At the LDA level, the CuPt-type Ga<sub>2</sub>AsSb(11-20) surface (4.2 Å film) shows an ionization potential of 5.16 eV. At the r²SCAN level, 1T-PdTe<sub>2</sub> (remark: doubtful) shows a mean magnitude of the group velocity on the Fermi surface of 6.185 10⁵ m/s. At the AM05 level, orthorhombic Si<sub>3</sub>CSn<sub>2</sub> (#44) shows a density of states within about 0.2 eV of the Fermi energy of 0.127 states/eV per atom. According to LDA, Ge substituting for B in ScBSe3 (I-4m2) (under -1.5% of biaxial strain in the (001) plane (on the ordered crystal's own axes), 1 in 5) (remark: doubtful: it includes the strain energy of another functional's geometry) has a substitution energy of -0.77 eV. According to GGA-PBEsol, the trigonal CdZnS<sub>2</sub>(11-20) surface (#156) (7.9 Å film) has a γ<sub>surf</sub> of 0.38 J m-2. At the r²SCAN level, a neutral vacant Nb site (site 2 of 2) in orthorhombic TaNb<sub>3</sub>N<sub>4</sub> (#44) (32-atom cell, from the pure elements) shows a formation enthalpy of 2.19 eV. According to GGA-PBEsol, neutral N at an interstitial site in hexagonal WMo<sub>2</sub>C<sub>3</sub> (#187) (24-atom cell) has a density of states within about 0.4 eV of the Fermi energy of 0.183 states/eV per atom. At the GGA-PBE level, the (010) surface of TiNbO4 (Pnc2) (9.3 Å film) shows an ionization potential of 4.58 eV. According to PBE+D3(BJ), a Sb dopant on a Te site in trigonal In<sub>3</sub>GaTeSe<sub>3</sub> (#156) (1 in 4) (remark: doubtful: the moment doesn't fit the electron count, so bands are partly filled on this k-mesh) has a net spin magnetic moment per cell of 0.555 μ_B and a highest spin magnetic moment among all atomic sites of 0.043 μ_B. According to PBE0@PBE, orthorhombic SrCaH<sub>4</sub> (#31) has a calculated minimum direct energy gap of 5.619 eV. According to GGA-PBEsol, A15 V<sub>3</sub>Co has a length of lattice vector a of 4.603 angstrom. As measured, V3Co (Pm-3n) has a = 4.675 Å (cubic). At the GGA-PBE level, the trigonal CdZnSSe(11-20) surface (#156) (4.1 Å film) shows a γ<sub>surf</sub> of 0.16 J m-2. According to GGA-PBEsol, a Ge dopant on an Al site (12-fold site) in monoclinic La<sub>3</sub>Al<sub>11</sub> (#12) (1 in 22) has a substitution energy of 0.06 eV. At the PBE+D3(BJ) level, Hg2GeO4 (Fddd) (remark: doubtful) shows a calculated minimum direct energy gap of 0.956 eV. According to GGA-PBEsol, a neutral vacant Si site (site 5 of 9) in rhombohedral Ge<sub>5</sub>Si<sub>9</sub> (#160) (42-atom cell, Si-rich) (remark: doubtful) has a formation enthalpy of 2.58 eV. According to GGA-PBEsol, a neutral vacant In site in cubic ZnCdIn<sub>4</sub>O<sub>8</sub> (#216) (28-atom cell) has a calculated largest E<sub>g</sub> near the Fermi energy of 0.877 eV and a calculated ε(lowest unoccupied) − ε(highest occupied) of 0.000 eV. According to GGA-PBE, the hexagonal TaCrC<sub>2</sub>(11-20) surface (#187) (3.6 Å film) (remark: doubtful) has a γ<sub>surf</sub> of 1.96 J m-2. According to PET-MAD-S 1.6+D3(BJ) (machine-learned potential), a two-dimensional crystal of monoclinic ZrSn<sub>2</sub>PtSe<sub>8</sub> (#10) (2 layers) has a cleavage energy of 0.33 J m-2. At the GGA-PBEsol level, a neutral vacant O site (site 1 of 5) in monoclinic K<sub>2</sub>TaNbO<sub>6</sub> (#6) (30-atom cell) shows an average displacement of first-nearest-neighbor atoms away from the defect site of 0.124 angstrom and a largest displacement of a host atom of 0.136 angstrom. At the r²SCAN level, a neutral vacant O site in rhombohedral GaSc<sub>3</sub>O<sub>6</sub> (#148) (40-atom cell) shows an average displacement of first-nearest-neighbor atoms away from the defect site of -0.074 angstrom and a largest displacement of a host atom of 0.636 angstrom. According to HSE06@PBE, Zr2IrAuSn2 (R3m) has a calculated minimum direct energy gap of 1.943 eV. At the HSEsol level, the rhombohedral ScTlSe<sub>2</sub>(11-20) surface (#166) (7.8 Å film) shows a calculated minimum direct energy gap of 2.314 eV. At the rev-vdW-DF2 level, a Bi dopant on a Se site (next to 3 Ta) in trigonal TaWSe<sub>2</sub>Te<sub>2</sub> (#156) (under +2% of biaxial strain in the (0001) plane, 1 in 8) shows a density of states within about 0.4 eV of the Fermi energy of 0.422 states/eV per atom. According to GGA-PBE, the (11-20) surface of PbCdSSe (P3m1) (6.1 Å film) has an E<sub>vac</sub> − E<sub>CBM</sub> of 3.72 eV. At the AM05 level, monoclinic RuCoNi<sub>2</sub> (#8) shows a net spin moment of 0.53 Bohr magnetons per atom. At the r2SCAN+D4 level, a two-dimensional crystal of tetradymite-type Sb<sub>2</sub>SeTe<sub>2</sub> (1 layer) shows a cleavage energy of 0.26 J m-2. According to SCAN, the (100) surface of Mg2SnSiN4 (I-4) (11.8 Å film) has a workfunction of 5.46 eV. According to GGA-PBEsol, a Mn dopant on an Ag site in delafossite LuAgO<sub>2</sub> (1 in 7) has a length of lattice vector a of 3.400 angstrom, a c of 18.36 angstrom, a ⟨d<sub>NN</sub>⟩ (dopant site, 2-fold coordination) of 1.867 angstrom and a relative variation of the volume per atom of -0.600 %. At the PET-MAD-S 1.6 (machine-learned potential) level, N substituting for C in Si2CGe (P3m1) (1 in 9) shows a substitution energy of 0.34 eV. At the GGA-PBE level, tetragonal GaPO<sub>4</sub> (#82) shows a calculated band gap of 4.86 eV. Experiment gives GaPO4 (P3121) a band gap of 7.1 eV. According to GGA-PBE, the orthorhombic CoNiF<sub>4</sub>(010) surface (#65) (6.7 Å film) (remark: doubtful) has a γ<sub>surf</sub> of 0.44 J m-2. According to GGA-PBEsol, tetragonal EuRh<sub>2</sub>As<sub>2</sub> (#139) has a volume of 17.9 A^3/atom.